Computed values

formula, space group, system, method, remark, result, measured
monoclinic SbO2F, C2/m, -, r2SCAN+rVV10, -, volume 12.6 Å³ per atom, -
Sc3Zr2Ga3, P63/mcm, -, r2SCAN, -, density 5.22 g/cm³; energy above competing phases 39 meV/atom; cohesive energy 4.56 eV/atom; states at Fermi level 1.06 per eV per atom, -
rhombohedral Cs4BiO3I, R3m, -, r2SCANh, -, calculated least direct gap 3.06 eV; density 4.73 g/cm³, -
BiBr3, R-3c, -, r2SCAN+D4, -, formation energy -0.80 eV per atom, BiBr3 (P21/c): formation enthalpy -276.1 kJ/mol (298 K)
Ni2CoTeO6, R-3, -, r2SCAN, -, volume 10.4 Å³ per atom, -
triclinic LiMn2F5, P-1, -, PBE, -, largest atomic moment 4.17 μB; magnetisation 0.00 T; lead of parallel spins over the best other order -37 meV per magnetic atom, -
trigonal Al4Mo3O3N6, P321, -, r2SCAN, -, density 5.85 g/cm³; cohesive energy 5.93 eV/atom, -
orthorhombic Ni2RhB, Cmcm, -, r2SCAN, the magnetic order is undecided, largest atomic moment 0.21 μB; magnetisation 0.16 T; size of the spin polarisation at Fermi level 40 %; lead of parallel spins over the best other order 2 meV per magnetic atom, -
LaB3C3, Pm-3n, -, PBE, -, volume 8.4 Å³ per atom, -
calcite-type SrCO3, R-3c, -, r2SCAN, -, calculated band gap 5.32 eV, -
tetragonal LiBeBN2, P42/m, -, PBE, -, volume 9.1 Å³ per atom, -
orthorhombic UCoB4, Pbam, -, r2SCAN, -, formation energy -0.51 eV per atom, -
orthorhombic LiYbSb, Pnma, -, r2SCAN, -, bulk modulus 40 GPa, -
orthorhombic Ba3V4O12, Cmm2, -, r2SCANh, -, volume 13.2 Å³ per atom, -
hexagonal MnSe, P6422, -, r2SCAN, -, largest atomic moment 4.30 μB; magnetisation 0.00 T; lead of parallel spins over the best other order -101.5 meV per magnetic atom, -
Cs2AgBiBr6 double perovskite, -, -, HSE06, -, calculated least direct gap 3.20 eV, "Cs2AgBiBr6 (Fm-3m): smallest direct gap 2.5 eV (film, optical absorption)"
tetragonal Co2TeO6, P42/mnm, -, r2SCAN+U, -, volume 9.6 Å³ per atom, -
tetragonal KVN2, I-42d, -, r2SCAN, -, net magnetic moment 0.00 μB per atom, -
orthorhombic UO3, C2221, spin-restricted, r2SCAN, -, shear modulus 37 GPa; Young's modulus 89 GPa, -
trigonal Co8H, P-3m1, -, r2SCAN, -, density 9.00 g/cm³; cohesive energy 4.42 eV/atom; states at Fermi level 0.627 per eV per atom, -
monoclinic Li2Ga7, C2/m, -, r2SCAN, -, formation energy -0.23 eV per atom, -
tetragonal KFeP, P4/nmm, -, r2SCAN, -, density 2.58 g/cm³; cohesive energy 3.42 eV/atom; states at Fermi level 0.55 per eV per atom, -
Ba2MgB6O12, R-3, -, G₀W₀@r2SCAN, -, "calculated excess of the least direct gap over the band gap by G0W0, before the exciton 0.37 eV", -
orthorhombic Rb2VO3, Cmcm, -, r2SCAN+U, -, calculated least direct gap 1.94 eV, -
monoclinic (PCl3)(P4O9), Cm, -, r2SCAN, -, net magnetic moment 0.00 μB per atom, -
rhombohedral Rb3YCl6, R-3c, -, HSE06, -, calculated band gap 6.57 eV, -
monoclinic CaSeO3, P21/c, -, PBE, -, density 3.64 g/cm³; energy above competing phases 79 meV/atom; cohesive energy 4.58 eV/atom, -
NH3S4Cl2, P-1, -, r2SCAN+D4, -, volume 18.4 Å³ per atom, -
cubic CaCu6O8, Pm-3, -, r2SCAN, -, formation energy -0.99 eV per atom, -
rhombohedral Cr2O3, R32, -, r2SCAN+U, -, density 5.21 g/cm³; energy above competing phases 71 meV/atom, "Cr2O3 (hexagonal, R-3c): density 5.22 g/cm³ (298 K)"
monoclinic HSi2O3F, C2, -, r2SCAN, -, volume 22.3 Å³ per atom, -
orthorhombic HfAuSi, Pnma, -, r2SCAN, -, net magnetic moment 0.00 μB per atom, -